{"formula": "r-BN", "sg": "#160", "xc": "LDA", "calculated band gap [eV]": 3.92, "experiment": "optical gap 5.95 eV (3-layer polytype, 8 K, micro-photoluminescence)"}
{"formula": "Nb₂Pt₃Zn", "sg": "#123", "xc": "AM05", "calculated band gap [eV]": 0.00}
{"formula": "wurtzite BSb", "xc": "LDA", "calculated band gap [eV]": 0.77}
{"formula": "Ge₁₁Si₅", "sg": "#156", "xc": "HSE06", "calculated band gap [eV]": 0.65}
{"formula": "Ba₂CuO₂F₂", "sg": "#139", "case": "+5.4% shear strain between [110] and [001]", "xc": "PBEsol+DMFT", "calculated band gap [eV]": 0.95}
{"formula": "TiS₂", "sg": "#160", "xc": "HSE12", "calculated band gap [eV]": 0.92, "experiment": "TiS2 (1T, P-3m1): band gap 0.17 eV"}
{"formula": "Ba₃Li₂Zn", "sg": "#123", "xc": "HSE06", "calculated band gap [eV]": 0.00}
{"formula": "In2Al5Sb7", "sg": "R3m", "xc": "HSE06", "calculated band gap [eV]": 1.21}
{"formula": "K2NiF4-type Ca₂SiO₄", "sg": "#139", "case": "+3% shear strain between [001] and [100]", "xc": "GGA-PBEsol", "calculated band gap [eV]": 4.28}
{"formula": "Pt2B", "sg": "Fm-3m", "xc": "r²SCAN", "calculated band gap [eV]": 0.00}
{"formula": "CdSc3Ag2", "sg": "P4/mmm", "xc": "HSE06", "calculated band gap [eV]": 0.00}
{"formula": "rhombohedral LiNbO₃", "sg": "#161", "case": "+1% biaxial strain in the (11-20) plane, other dimensions held", "xc": "N12", "calculated band gap [eV]": 3.64, "experiment": "unstrained LiNbO3 (R3c): optical gap 3.8 eV (single crystal, approximate, absorption edge at 330 nm)"}